DFT (LDA) predicts that ordered W0.5Mo0.5S1.5Se0.5 [P3m1] has a calculated widest gap near the Fermi level of 0.680 eV and a calculated gap between filled and empty levels of 0.680 eV. DFT-PBEsol predicts that substitutional Pd on the Ti site in ordered Hf0.5Ti0.5O2 [I-4m2] (1 in 5) has a calculated widest gap near the Fermi level of 1.410 eV and a calculated gap between filled and empty levels of 1.410 eV. In experiments on Hf0.5Ti0.5O2 (orthorhombic, Pbcn), the optical gap is 3.42 eV (film, as deposited, indirect allowed transition, XPS Hf:Ti 0.48:0.52, optical absorption). DFT-r2SCAN gives substitutional Ga on the Al site (site 1 of 4) in ordered AlP0.75Sb0.25 [P1] (1 in 16) a calculated widest gap near the Fermi level of 0.989 eV and a calculated gap between filled and empty levels of 0.989 eV. PBE0 gives AlHf2VO8 [I-4] a calculated widest gap near the Fermi level of 3.813 eV and a calculated gap between filled and empty levels of 3.813 eV. r2SCAN+rVV10 predicts that ScBi2AlO6 [R3] has a calculated widest gap near the Fermi level of 3.438 eV and a calculated gap between filled and empty levels of 3.438 eV. HSE06@PBE predicts that a neutral Al-on-Ga antisite defect (site 2 of 2) in InGa2Al3N6 [Cm] (36-atom cell) has a calculated widest gap near the Fermi level of 3.270 eV and a calculated gap between filled and empty levels of 3.270 eV. HSE06@PBE predicts that a neutral Nb-on-Ta antisite in TaNbO5 [Pm] (28-atom cell) has a calculated widest gap near the Fermi level of 3.629 eV and a calculated gap between filled and empty levels of 3.629 eV. TPSS predicts that monoclinic WO3 [P21/c] has a calculated widest gap near the Fermi level of 1.144 eV and a calculated gap between filled and empty levels of 1.144 eV. Experiment gives WO3 (P21/c) a band gap of 2.7 eV (indirect). MS2 gives the neutral H interstitial in MgCdZnO3 [Cm] (under +1% of biaxial strain in the (11-20) plane, 24-atom cell) a calculated widest gap near the Fermi level of 0.867 eV and a calculated gap between filled and empty levels of 0.000 eV. DFT-PBE gives Bi substituting for Se (next to 4 Zn) in Cd2Zn3Se3Te2 [Cm] (1 in 9) a calculated widest gap near the Fermi level of 0.283 eV and a calculated gap between filled and empty levels of 0.000 eV. LAK predicts that the neutral Li interstitial in ordered Hf0.75Zr0.25O2 [I-42m] (24-atom cell) has a calculated widest gap near the Fermi level of 4.296 eV and a calculated gap between filled and empty levels of 0.651 eV. r2SCAN+D3(BJ)-ATM predicts that substitutional As on the Se site in ZrSn2S5Se [P3m1] (1 in 4) (remark: doubtful: the moment doesn't fit the electron count, so bands are partly filled on this k-mesh) has a calculated widest gap near the Fermi level of 0.266 eV and a calculated gap between filled and empty levels of 0.000 eV. DFT-HSE06 gives a neutral S vacancy defect (site 3 of 4) in ordered W0.75Mo0.25S2 [Pmm2] (24-atom cell) a calculated widest gap near the Fermi level of 0.838 eV and a calculated gap between filled and empty levels of 0.838 eV. When W0.75Mo0.25S2 (alloy, P63/mmc) is measured, the optical gap is 1.9 eV (1 layer, reflectance contrast at room temperature). SCAN predicts that SnSi3O8 [Cmmm] has a calculated widest gap near the Fermi level of 4.288 eV and a calculated gap between filled and empty levels of 4.288 eV. PBE+D3 gives a neutral P vacancy (next to 3 Ga and 1 In) in InGaP2 [P3m1] (36-atom cell) a calculated widest gap near the Fermi level of 0.314 eV and a calculated gap between filled and empty levels of 0.000 eV. Experimentally, undoped Ga0.5In0.5P (alloy, F-43m) has a band gap of 1.98 eV. HSE06@PBE gives HfZr3O8 [I-42m] a calculated widest gap near the Fermi level of 6.153 eV and a calculated gap between filled and empty levels of 6.153 eV.